First-principles data

Crystal; Symmetry; Case; Method; Cell volume per atom [Å³ per atom]; expt.
Nb2Zr2N3; I4/mmm; +1.2% uniaxial strain along [110]; PBE; 13.0; -
MoFeB₂; Pmc2₁; +1% equibiaxial strain in (100); SevenNet-l3i5 (machine-learned potential); 9.5; -
InGa2AlP4; Cm; +1% biaxial strain in the (010) plane; PBE; 22.5; -
NbWO5; I4mm; at 4 GPa; PET-OMat-S (machine-learned potential); 18.6; -
PtNi₃Ge₂Si₂; Pm; +1.5% equibiaxial strain in (100); PBE; 14.0; -
zinc chloride (ZnCl₂); R-3m; -; LDA; 19.8; ZnCl2 (P21/c): volume 25.10 Å³/atom (diffraction)
CdSnO3; C2/m; +2% biaxial strain in the (010) plane; LDA; 13.8; -
w-indium nitride; -; -; PBE; 16.1; volume 15.39 Å³/atom (diffraction)
Mg₂CdSnS₄; Pmm2; -; vdW-DF; 28.1; -
YInN₂; Imm2; -; PBE; 14.0; -
Ba₂Hf₂O₅S; I4/mmm; -; SevenNet-0 (machine-learned potential); 16.4; -
rock salt magnesium oxide; -; -; SevenNet-l3i5 (machine-learned potential); 9.6; volume 9.34 Å³/atom (diffraction)
Ruddlesden-Popper Ba₂ZrO₄; I4/mmm; uniaxial strain ε = +3% along [110]; PET-OMAD-S+D3(BJ) (machine-learned potential); 16.5; unstrained Ba2ZrO4 (I4/mmm): volume 17.16 Å³/atom (diffraction)
Rh; Fm-3m; -; PBEsol; 13.5; volume 13.75 Å³/atom (diffraction)
cubic double perovskite Cs₂InSbBr₆; -; -; CHGNet 0.3.0+D3(BJ) (machine-learned potential); 39.1; -
In₂GaPAs₂; Immm; 1 GPa; PET-OMat-S (machine-learned potential); 21.3; -